According to RPBE, a sheet of Sn4SSe2Te (Pm) (1 layer) (remark: doubtful) has an electron affinity (EA) of 3.41 eV.
At the rSCAN level, the (010) surface plane of cesium rubidium copper oxide CsRbCu₂O₄ (Amm2, No. 38) (thickness t = 10.2 Å) shows an electron affinity (EA) of 2.95 eV.
At the PBE level, the (010) GeSi₇ surface (Cmm2, No. 35) (slab thickness 4.7 Å, H-passivated) shows an electron affinity (EA) of 4.00 eV.
At the PBE0@PBE level, a sheet of AlIn3Se4 (P1) (4 layers) (remark: doubtful) shows an electron affinity (EA) of 3.45 eV.
According to HSE06@PBE, the (112̄0) WZ InP surface (thickness t = 6.3 Å) has an electron affinity (EA) of 3.98 eV. In the lab, InP (zincblende, F-43m) shows an electron affinity of 4.38 eV.
According to r2SCAN, the (010) Tl₃AsSe₂S surface (Cm, No. 8) (thickness t = 4.8 Å) has an electron affinity (EA) of 2.46 eV.
At the optB86b-vdW level, the (100) surface of Pb2SnSe3 (I4/mmm) (4.3 Å film) shows an electron affinity (EA) of 3.59 eV.
According to PBE+D4, the (100) InGa₂P₂As surface (Imm2, No. 44) (thickness t = 8.1 Å) has an electron affinity (EA) of 3.92 eV.
At the PBE0 level, the (110) surface plane of sinoite (Si₂N₂O) (thickness t = 4.7 Å) shows an electron affinity (EA) of 2.50 eV.
At the PBE level, a (010) thin film of zirconium oxide ZrO₂ (ca. 8 Å thick, outermost zirconium exchanged for hafnium) shows an electron affinity (EA) of 1.92 eV.
At the r2SCAN level, the (111) antifluorite Mg₂Ge surface (Fm3̄m, No. 225) (thickness t = 11.0 Å) shows an electron affinity (EA) of 2.53 eV.
At the r2SCAN+rVV10 level, a nanosheet of alpha-PbO (3 monolayers) shows an electron affinity (EA) of 2.41 eV.
At the AM05 level, the (001) monoclinic HfO₂ surface (P2₁/c, No. 14) (thickness t = 10.3 Å) shows an electron affinity (EA) of 3.10 eV. Measurements on HfO2 (phase not stated) find an electron affinity of 2.5 eV.
At the LDA level, a nanosheet of romarchite (SnO) (layer count 1) shows an electron affinity (EA) of 2.49 eV. Measurements on SnO (P4/nmm) find an electron affinity of 3.8 eV (printed film about 4 nm thick, UPS).
At the PBEsol level, the (112̄0) GeSiC₂ surface (R3m, No. 160) (slab thickness 7.9 Å, H-passivated) shows an electron affinity (EA) of 2.72 eV.
According to r2SCAN, the (010) surface plane of cadmium zinc telluride CdZnTe₂ (Cm, No. 8) (thickness t = 6.6 Å) has an electron affinity (EA) of 3.47 eV.